Simulation summary

With HSE06+D3, we obtain for PbCl4 [I-42m] (remark: without LO-TO splitting) a highest optical phonon frequency at Γ of 340 cm^-1.
With PBEsol, we obtain for α-SrSiO3 [#15] (+1.6% biaxial strain in the (100) plane, other dimensions held) (remark: without LO-TO splitting) a highest optical phonon frequency at Γ of 1102 cm^-1.
With r2SCAN, we obtain for YNbSe4 [C2/c] (+1% biaxial strain in the (010) plane) (remark: without LO-TO splitting) a highest optical phonon frequency at Γ of 277 cm^-1.
Calculations on SnAs4Se7 [#164] (on the lattice of SnSb4Se7) with r2SCAN+rVV10 (remark: without LO-TO splitting) yield a highest optical phonon frequency at Γ of 210 cm^-1.
Calculations on Ru2CuAl3 [#65] with r2SCAN (remark: without LO-TO splitting) yield a highest optical phonon frequency at Γ of 393 cm^-1.
With HSE06, we obtain for Sr2AgAuO4 [#12] (+1% biaxial strain in the (100) plane) (remark: without LO-TO splitting) a highest optical phonon frequency at Γ of 565 cm^-1.
With PBEsol, we obtain for MgPt2Zn2Ga2 [R-3m] (remark: without LO-TO splitting) a highest optical phonon frequency at Γ of 282 cm^-1.
Calculations on MgZnGa [#194] with PET-OMat-S (machine-learned potential) (remark: without LO-TO splitting) yield a highest optical phonon frequency at Γ of 249 cm^-1.
Calculations on LaGaSe2 [#166] with WC (remark: without LO-TO splitting) yield a highest optical phonon frequency at Γ of 162 cm^-1.
Calculations on TiGaSi [#63] (at 3 GPa) with PBEsol (remark: without LO-TO splitting) yield a highest optical phonon frequency at Γ of 412 cm^-1.
Calculations on LaCd3Al2 [#191] with rev-vdW-DF2 (remark: without LO-TO splitting) yield a highest optical phonon frequency at Γ of 277 cm^-1.
With PBEsol, we obtain for TiWVC3 [#156] (-1% biaxial strain in the (10-10) plane) (remark: without LO-TO splitting) a highest optical phonon frequency at Γ of 700 cm^-1.
Calculations on Cd2ZnTe3 [#156] (-0.5% biaxial strain in the (0001) plane) with PBEsol (remark: without LO-TO splitting) yield a highest optical phonon frequency at Γ of 181 cm^-1.
Calculations on ordered Hg0.5Cd0.5C2N2S2 [#82] (on the lattice of HgZnC4N4S4) with r2SCAN (remark: without LO-TO splitting) yield a highest optical phonon frequency at Γ of 2211 cm^-1. Experimentally, unstrained Hg0.5Cd0.5C2N2S2 (I-4) has a highest zone-centre phonon of 2120 cm⁻¹ (FTIR absorption).
Calculations on Ta4Nb3 [#191] (-1.2% biaxial strain in the (0001) plane) with PBEsol (remark: without LO-TO splitting) yield a highest optical phonon frequency at Γ of 340 cm^-1.
Calculations on RbIBr2 [#194] (on the lattice of KIBr2) with PBEsol (remark: without LO-TO splitting) yield a highest optical phonon frequency at Γ of 217 cm^-1.
With SevenNet-l3i5 (machine-learned potential), we obtain for Rh2Ni3 [#71] (remark: without LO-TO splitting) a highest optical phonon frequency at Γ of 231 cm^-1.
Calculations on MgCuZnCdSe4 [#82] (at 2 GPa) with r2SCAN (remark: without LO-TO splitting) yield a highest optical phonon frequency at Γ of 296 cm^-1.
With PET-OMat-S+D3(BJ) (machine-learned potential), we obtain for CsSrP [P4/nmm] (remark: without LO-TO splitting) a highest optical phonon frequency at Γ of 199 cm^-1.
With PET-OMAD-S (machine-learned potential), we obtain for Hf6NiGe2 [#189] (remark: without LO-TO splitting) a highest optical phonon frequency at Γ of 226 cm^-1.
With GFN1-xTB (tight binding), we obtain for ordered Si0.5Ge0.1Sn0.4 [#119] (at 4 GPa) (remark: without LO-TO splitting) a highest optical phonon frequency at Γ of 395 cm^-1.
With EAM (force field), we obtain for Ti2CuAl [#47] (remark: doubtful: it relaxed to a cell whose proportions differ from the given one's by over 8%; without LO-TO splitting) a highest optical phonon frequency at Γ of 297 cm^-1.
Calculations on RbAgInF6 [C2] with PET-MAD-S 1.6 (machine-learned potential) (remark: without LO-TO splitting) yield a highest optical phonon frequency at Γ of 498 cm^-1.
Calculations on W2IrNi [Pmm2] (-3% uniaxial strain along [100]) with PBEsol (remark: without LO-TO splitting) yield a highest optical phonon frequency at Γ of 230 cm^-1.